First-principles data

PET-OMAD-S (machine-learned potential) predicts that L10 AuCu (No. 123) has a volume of 14.2 Å³ per atom. In experiments on it, the volume is 14.39 Å³/atom (diffraction).
PW91 gives ScV2N2Br (No. 187) (uniaxially strained by +3% along [1-100]) a volume of 13.5 Å³ per atom.
DFT (r2SCAN) gives ordered Cd0.5Zn0.5O (No. 156) ((0001) plane strained biaxially by +4.5%) a strain energy of 21.44 meV atom⁻¹ and a half-trace of the in-plane stress tensor (compression negative) of 5.035 GPa.
DFT (r2SCAN) predicts that LiV5Cu6O12 (No. 5) has a max. atomic spin moment ms of 1.940 Bohr magnetons.
PBE+D3(BJ) predicts that HfSiO (P4/nmm) (remark: doubtful) has a density of states N(E) averaged over approximately EF ± 0.2 eV of 0.145 states/eV per atom.
DFT (LDA) predicts that Ge3C (Cm) has a heat of formation of 0.47 eV atom⁻¹.
DFT (PBE) gives HfMoN2 (No. 44) (uniaxially strained by -1% along [100]) a calculated band gap of 0.00 eV.
GW (G0W0@PBEsol) predicts that ScGaS3 (No. 156) (under 0.5 GPa) has a calculated smallest valence-to-conduction band gap at the same k-point of 2.443 eV.
PBE+D3(BJ) predicts that NbSSe (No. 187) has a lattice parameter along the a axis of 3.361 Å, a unit-cell edge length c of 23.69 Å, a crystal density of 5.846 g/cm³, an average nearest-neighbor distance ⟨dNN⟩ of 2.518 Å, a shortest bond length from Nb to its first coordination sphere of 2.462 Å and a maximum first-shell bond length around niobium of 2.596 Å.
AM05 predicts that YZn5 (P6/mmm) has a density of states N(E) averaged over approximately EF ± 0.2 eV of 0.318 states/eV per atom.
DFT (LDA) predicts that TiZrSi2O8 (No. 119) (using the HfZrSi2O8 cell parameters) has a mh* (harmonic average over directions) of 2.200 m₀.
DFT (r2SCAN) gives ordered Si0.5Ge0.25Sn0.25 (No. 160) (uniaxial ε_[1-100] = +2.4%, ε⊥ = 0) (remark: doubtful: differences from other cells or methods may come from unequal k-meshes, smearings or other settings; without LO-TO splitting) a highest phonon wavenumber at q = 0 (without LO–TO splitting) of 381 cm-1.
DFT (PBE) predicts that Ir2Cu3Al3 (No. 187) has a lattice parameter along the a axis of 4.214 Å, a unit-cell edge length c of 7.684 Å, a crystal density of 9.217 g/cm³ and an average nearest-neighbor distance ⟨dNN⟩ of 2.469 Å.
DFT (r2SCAN) gives W3NbO8 (No. 10) (using the Ti3NbO8 cell parameters) a density of states N(E) averaged over approximately EF ± 0.4 eV of 0.536 states/eV per atom.
DFT (r2SCAN) gives an ultrathin sheet of TiSSe a density of states N(E) averaged over approximately EF ± 0.2 eV of 0.127 states/eV per atom.
DFT (PBE) gives MoW2 (No. 69) (using the TaW2 cell parameters) a density of states N(E) averaged over approximately EF ± 0.2 eV of 0.497 states/eV per atom and a Fermi velocity averaged over the Fermi surface of 7.567 10⁵ m/s.